First-principles data

According to GW (G0W0 from HSE06), GeH₈ in I4̄m2, No. 119 (at 1 GPa) has a calculated band gap of 10.4 eV.
At the EAM (force field) level, tetrataenite (NiFe) (+3% uniaxial strain along [100]) (remark: not the ground state) shows a volume of 10 Å³ per atom. In experiments on unstrained NiFe (P4/mmm), the volume is 11.49 Å³/atom (diffraction).
According to PET-OMat-S (machine-learned potential), PdNiAuIn in Pmmm, No. 47 has a volume of 16 Å³ per atom.
According to hybrid DFT (HSE06), Ni₅Pd in P4/mmm, No. 123 has a volume of 12 Å³ per atom.